First-principles data

| compound | symmetry | case | theory | remark | result | experiment |
|---|---|---|---|---|---|---|
| ThIrBi | F-43m | (110) face, 12.0 Å thick layer | r²SCAN+SOC | - | ionization potential 3.53 eV | - |
| NaCoF3 | Pnma | - | HSE06 | not the ground state | volume 11.9 Å³ per atom | volume = 11.83 Å³/atom (293 K, diffraction) |
| Ba2AuO2Cl | R-3m | Br-for-Cl substitution, 1 out of 7 | MACE-MPA-0 (machine-learned potential) | - | substitution energy 0.41 eV | - |
| D019 Ni3In | - | Bi-for-Ni substitution, 1 out of 18 | PBEsol+DMFT | - | largest lasting moment of a d shell in the paramagnet 0.157 μB; largest instantaneous moment of a d shell 1.002 μB | - |
| Ca5P8 | C2/m | La-for-Ca substitution (site 1 of 3), 1 out of 10 | PBEsol | - | substitution energy -0.04 eV | - |
| Hf5SnSb2 | I4/mcm | (101) face, 10.0 Å thick layer | HSE06 | - | density of states within about 0.2 eV of the Fermi level 0.536 states/eV per atom | - |
| MgY2Ga2 | P4/mbm | (100) surface, 7.3 Å film | HSE06 | - | work function 3.25 eV | - |
| PtNi2Al3 | P-3m1 | (10-10) surface, 7.2 Å film | MACE-MPA-0 (machine-learned potential) | - | surface energy 1.53 J/m² | - |
| Ta3Ir3RuAl | I4/mmm | - | r2SCAN | doubtful | energy of mixing from Ta3Ru4Al and Ta3Ir4Al in the P4/mmm structure 27.00 meV/atom | - |
| NiCu3 | Pmmn | (001) surface, 8.6 Å film | PBEsol | - | surface energy 1.83 J/m² | - |
| HgP2 | P-3m1 | neutral P vacancy, 27-atom cell | rVV10 | - | mean outward shift of the defect site's first shell of neighbours 0.134 Å; largest shift of a host atom 0.320 Å | - |
| Mn3ReO6 | P21/c | - | PBEsol | not the ground state; doubtful | net magnetic moment 1.04 μB per atom | - |
| ZrTiAs | I4/mmm | (100) face, 5.6 Å thick layer | r²SCAN+SOC | - | work function 3.73 eV | - |
| Sr2Sb2O7 | Cmc21 | - | r2SCAN | - | volume 14.0 Å³ per atom | - |
| Sc7As2Te2 | Imm2 | neutral missing Te atom (7-fold site), 33-site supercell | r2SCAN | doubtful: the average over energy may be far from the value at the Fermi level itself, and can even change the other way | density of states within about 0.4 eV of the Fermi level 0.908 states/eV per atom | - |
| MnRuNiGa | F-43m | (110) face, 6.2 Å thick layer | r2SCAN | - | surface energy 2.01 J/m² | - |
| Pb2GeBr6 | P-31m | neutral Ar interstitial, vs. pure elements, 27 atoms/cell | PET-OMAD-S (machine-learned potential) | doubtful: it includes the strain energy of another functional's geometry | formation energy 0.93 eV | - |
| NbPdSi | Pnma | (010) surface, 5.6 Å film | optB88-vdW | - | density of states within about 0.2 eV of the Fermi level 0.796 states/eV per atom | - |
| cubic BaNbO3 | - | Re-for-Nb substitution, 1 out of 8 | r2SCAN | doubtful | density of states within about 0.4 eV of the Fermi level 0.245 states/eV per atom | - |
| tellurium (Te) | P2_12_12_1 | (010) face, 4.2 Å thick layer | HISS+SOC | - | electron affinity 4.23 eV | Te (P3121): electron affinity = 4.6 eV |
| Cu6MnWSe8 | P-4m2 | neutral Se-on-Cu antisite (site 2 of 3), 32-atom cell, from the pure elements | HSE06 | doubtful: it includes the strain energy of another functional's geometry | formation energy 1.44 eV | - |
| KTlSe2 | I4/mcm | neutral Ne interstitial, 32-atom cell, from the pure elements | HSE06 | doubtful: it includes the strain energy of another functional's geometry | formation energy 1.27 eV | - |
| Nb2Mn3Al | P6_3/mmc | (10-10) face, 4.2 Å thick layer | HSE06 | doubtful: it includes the strain energy of another functional's geometry | surface energy 2.19 J/m² | - |
| molybdenum diphosphide (MoP2) | Cmc2_1 | vanadium-for-Mo substitution, 1 out of 12 | PBEsol | - | density of states within about 0.4 eV of the Fermi level 0.223 states/eV per atom | - |